Simulation summary

PET-MAD-S 1.6 (machine-learned potential) run on RbAg3Br6 (space group Cmmm) finished: cell volume per atom = 31.0 Å3/atom
MACE-MPA-0 (machine-learned potential) run on Cu4CdSi2S7 (space group C2) (remark: without LO-TO splitting) finished: highest optical phonon frequency at Γ = 492 cm-1
MS1 run on Pb2Ca2SbBiSe (space group I4mm) finished: calculated electronic band gap = 0.53 eV
GGA-PBEsol run on TiCu6Al6 (space group Immm) finished: D(E) averaged from about 0.4 eV below to about 0.4 eV above EF = 0.329 states/eV per atom
GGA-PBEsol run on Fe4Pt5Ni (space group P4/mmm) finished: formation energy from the elements = -0.18 eV atom⁻¹
r²SCAN run on Au2SiSe3 (space group Cmc21) finished: directional harmonic mean hole mass ⟨1/mh*⟩⁻¹ = 0.786 mₑ, median of the energy distribution of optical transitions = 5.020 eV
r²SCAN run on Ba2MnTeO6 (space group Fm-3m) finished: magnetic moment per atom = 0.50 μB/atom
GGA-PBEsol run on Sr7Bi3O2 (space group I4/mmm) finished: frequency of the lowest Γ-point optical mode (negative values denote imaginary frequencies) = 36.25 cm-1
rev-vdW-DF2 run on As2O5 (space group P63/mmc) finished: electron effective mass = 0.47 mₑ
GGA-PBEsol run on Tl2Pd3Se4 (space group Fmmm), constrained to the Tl2Ni3Se4 lattice finished: average nearest-neighbor distance = 2.618 Å, mean bond length between the Pd site and its 4 nearest neighbours = 2.455 Å
HSE06 run on CuIrNiAl (space group Pmmm) finished: speed of sound (shear waves, polycrystal) = 2.806 km/s, θD^el = 404.2 K
MS1 run on CoPt3Al12 (space group P4/mmm), -1.5% biaxial strain parallel to (001) finished: cell volume per atom = 14.2 Å3/atom
vdW-DF-C09 run on 2H-WTe2, uniaxial strain ε = -1.5% along [11-20] finished: cell volume per atom = 24.6 Å3/atom
r²SCAN run on Cr2Ru (space group Fd-3m), at a pressure of 3 GPa finished: cell volume per atom = 11.9 Å3/atom
HSE06 run on GeSe2 (space group P41212), sheared by +1.5% between the [100] and [001] axes finished: calculated electronic band gap = 1.98 eV [measured: unstrained GeSe2 (P21/c): band gap = 2.74 eV (at an unstated temperature)]
HSE06 run on Ag2MgSiS2Se2 (space group C2) (remark: doubtful: it includes the strain energy of another functional's geometry) finished: formation energy from the elements = -0.68 eV atom⁻¹
r²SCAN run on BaZnMnO4 (space group Fmm2) finished: density ρ = 5.635 g cm⁻³, average nearest-neighbor distance = 2.008 Å, unit-cell parameter a = 5.326 Å, unit-cell edge length b = 5.329 Å, unit cell dimension c = 13.36 Å, mean bond length between the Zn site and its 9 nearest neighbours = 2.509 Å
HSE06 run on B1 PbSe, at a pressure of 2 GPa finished: calculated smallest valence-to-conduction band gap at the same k-point = 0.671 eV [measured: PbSe (rocksalt, Fm-3m) at ambient pressure: smallest direct gap = 0.29 eV (300 K, direct)]
LDA run on orpiment (As2S3) (space group P21/c) finished: directional harmonic mean hole mass ⟨1/mh*⟩⁻¹ = 1.079 mₑ
r²SCAN run on RhNi3 (space group Pmmn) (remark: without LO-TO splitting) finished: highest optical phonon frequency at Γ = 268 cm-1
r2SCAN+rVV10 run on Sr2NiTaO6 (space group Fm-3m), in the ferromagnetic phase (remark: doubtful: it includes the strain energy of another functional's geometry) finished: formation energy from the elements = -2.84 eV atom⁻¹
r²SCAN run on ordered Ta0.5Nb0.5As (space group Cm) finished: mean bond length between the As site and its 4 nearest neighbours = 2.627 Å
B1WC run on CaPS3 (space group R-3), uniaxial strain ε = +4.5% along [1-100] finished: calculated electronic band gap = 3.75 eV
GGA-PBEsol run on Ru2Ge3 (space group R-3c) finished: cell volume per atom = 16.7 Å3/atom [measured: Ru2Ge3 (Pbcn): volume = 14.68 Å³/atom (diffraction)]
r²SCAN run on RbCuMnTe2 (space group I-4m2) finished: cell volume per atom = 29.3 Å3/atom
r²SCAN run on ordered ZnS0.25Te0.75 (space group P-43m) finished: calculated smallest valence-to-conduction band gap at the same k-point = 1.555 eV
HSE06 run on B2 VRu (space group Pm-3m), at a pressure of 8 GPa finished: calculated electronic band gap = 0.00 eV [measured: VRu (CsCl type, Pm-3m) at ambient pressure: band gap = 0 eV (a metal, no gap)]
r2SCAN+D3(BJ) run on ZnAs2F12 (space group P-1), at a pressure of 3 GPa finished: d_max from F to its first coordination shell = 2.016 Å, relative volume variation = -7.305 %
GGA-PBEsol run on PuSe2 (space group P4/nmm), +1.5% biaxial strain parallel to (001) finished: D(E) averaged from about 0.2 eV below to about 0.2 eV above EF = 2.115 states/eV per atom, spin polarisation near the Fermi level = 92.57 %, largest single-site spin moment (m_max) = 4.773 μB, total energy per atom referenced to zero strain = 5.410 meV/atom, mean in-plane normal stress in the tension-positive convention = 2.549 GPa
r2SCAN+D3(BJ) run on CaPt2ZnGa (space group P4/nmm) finished: cell volume per atom = 18.1 Å3/atom
PET-OMat-S (machine-learned potential) run on Fe3IrSi4 (space group R3) finished: shear modulus (VRH average) = 107.0 GPa, Hill-averaged Young's modulus = 272.7 GPa, elastic modulus C11 = 347.6 GPa, elastic modulus C12 = 129.6 GPa, elastic modulus C13 = 114.4 GPa, elastic modulus C33 = 402.0 GPa
r²SCAN run on Sn3Bi2Se3Te3 (space group C2/m), +2% biaxial strain in the (010) plane finished: d_max from Sn to its first coordination shell = 3.249 Å, perpendicular strain ε⊥ along the (010) normal = -0.504 %